First-principles data

Within HSE06 hybrid DFT, Au1 K5 O2 Se1 (space group #123) is found to have a computed band gap of 2.6 eV.

Al1 Si1 Y2 (space group #11) was studied in r2SCAN meta-GGA, where its computed band gap equals 0.0 eV.

Within HSE06 hybrid DFT, K1 Na3 Se6 Zr2 (space group #12) is found to have a computed band gap of 2.3 eV.

Within HSE06 hybrid DFT, Cu1 Hf1 Na1 S3 (space group #63) is found to have a computed band gap of 1.6 eV. Experiment gives Cu1 Hf1 Na1 S3 (Pnma) a band gap of 1.5 eV (powder, diffuse reflectance).